Calculations on rhombohedral CaSbSe3 (R-3, rhombohedral) with PET-OMAD-S+D3(BJ) (machine-learned potential) yield a shear modulus (Hill average) of 20.79 GPa, a Young's modulus (Hill average) of 50.81 GPa, an elastic constant C11 of 65.10 GPa, an elastic constant C12 of 14.38 GPa, an elastic constant C13 of 15.90 GPa and an elastic constant C33 of 52.66 GPa.
With SevenNet-l3i5 (machine-learned potential), we obtain for LuTaO4 (P-4m2) a lowest optical phonon at the zone centre (negative if imaginary) of -158.4 cm⁻¹.
With CHGNet 0.3.0 (machine-learned potential), we obtain for monoclinic AlScN2 (C2/m, monoclinic) (+2% biaxial strain in the (001) plane) a volume of 10 Å³/atom.
With r²SCAN, we obtain for hexagonal Mn2SeTe (P-6m2, hexagonal) (-1.6% biaxial strain in the (0001) plane) a computed smallest direct gap of 1.134 eV. In experiments on Mn2SeTe (alloy, P63mc), the band gap is 2.7 eV (film, UV-visible optical transmission).